PBEsol gives Zn4Te3O (P-43m, #215) an atomic volume of 23 A^3/atom.
PBEsol predicts that BaAlGa (P-6m2) has an atomic volume of 29 A^3/atom.
r2SCAN gives ordered Mg0.5Zn0.5O (P3m1, #156) (ε_[0001] = +4.5%, uniaxial) an atomic volume of 12 A^3/atom.
As measured, LiTiS2 (P-3m1) has a volume of 16.03 Å³/atom (diffraction). MACE-MPA-0 (machine-learned potential) gives 1T-LiTiS2 (P-3m1) an atomic volume of 16 A^3/atom.
PBEsol predicts that AlBNAs (R3m, #160) (ε_[0001] = -3%, uniaxial) has an atomic volume of 12 A^3/atom.
Experiment gives Li2O (Fm-3m) at ambient pressure a volume of 8.22 Å³/atom (diffraction). LDA predicts that Li2O (Fm-3m) (at 4 GPa) has an atomic volume of 7 A^3/atom.
In experiments on RuAl (Pm-3m), the volume is 13.39 Å³/atom (diffraction). vdW-DF-cx gives B2 RuAl an atomic volume of 13 A^3/atom.
PBE predicts that AuZn2 (Fm-3m, #225) has an atomic volume of 19 A^3/atom.
As measured, CdSe (P63mc) has a volume of 28.05 Å³/atom (diffraction). PET-OMat-S (machine-learned potential) predicts that rock-salt CdSe has an atomic volume of 24 A^3/atom.
As measured, unstrained GeTe (Fm-3m) has a volume of 26.81 Å³/atom (diffraction). PET-OMAD-S (machine-learned potential) gives alpha-GeTe ((0001) plane strained biaxially by -1.2%) an atomic volume of 26 A^3/atom.
Measurements on unstrained KYS2 (R-3m) find a volume of 25.54 Å³/atom (293 K, diffraction). PBEsol predicts that KYS2 (R-3m, #166) ((0001) plane strained biaxially by -0.75%) has an atomic volume of 25 A^3/atom.
Measurements on TiRu (Pm-3m) find a volume of 14.47 Å³/atom (diffraction). PET-OMAD-S (machine-learned potential) predicts that B2 TiRu (Pm-3m, #221) has an atomic volume of 14 A^3/atom.
PET-OMAD-S (machine-learned potential) predicts that Zn4SeS3 (P-43m) has an atomic volume of 20 A^3/atom.
SevenNet-0 (machine-learned potential) predicts that AgCuSn2 (P-3m1, #164) has an atomic volume of 22 A^3/atom.
As measured, CaCd2As2 (P-3m1) has a volume of 23.99 Å³/atom (diffraction). r2SCAN gives CaCd2As2 (P-3m1) an atomic volume of 24 A^3/atom.
r2SCAN gives WTiC (R3m, #160) an atomic volume of 13 A^3/atom.
PET-OMAD-S (machine-learned potential) predicts that SrSnTe2 (P4/mmm, #123) has an atomic volume of 34 A^3/atom.
PET-OMat-S+D3(BJ) (machine-learned potential) predicts that CdZn2SeTe2 (I-4m2, #119) has an atomic volume of 28 A^3/atom.
Experiment gives GeO2 (P42/mnm) a volume of 9.21 Å³/atom (diffraction). LDA predicts that rutile GeO2 (P42/mnm, #136) has an atomic volume of 9 A^3/atom.
GFN1-xTB (tight binding) gives BeTe (F-43m) (at 0.5 GPa) an atomic volume of 21 A^3/atom.
GFN1-xTB (tight binding) predicts that ordered Ga0.75Al0.25P (P3m1, #156) has an atomic volume of 22 A^3/atom.
In experiments on TiB2 (P6/mmm), the volume is 8.55 Å³/atom (diffraction). PBE gives AlB2-type TiB2 an atomic volume of 9 A^3/atom.
As measured, unstrained ZnS (P63mc) has a volume of 19.81 Å³/atom (diffraction). Stillinger-Weber (force field) gives wurtzite ZnS (P63mc) (+1% uniaxial strain along [0001]) an atomic volume of 20 A^3/atom.
PBE gives Mo3Al5 (P4/mmm) an atomic volume of 15 A^3/atom.